C3H9F6N3O2V2 (P2221): theory against experiment

### Volume
| source | value | notes |
|---|---|---|
| expt. | 10.21 Å³/atom | 93 K, diffraction |
| r2SCAN+U+rVV10 | 9.82 Å³/atom | calculated |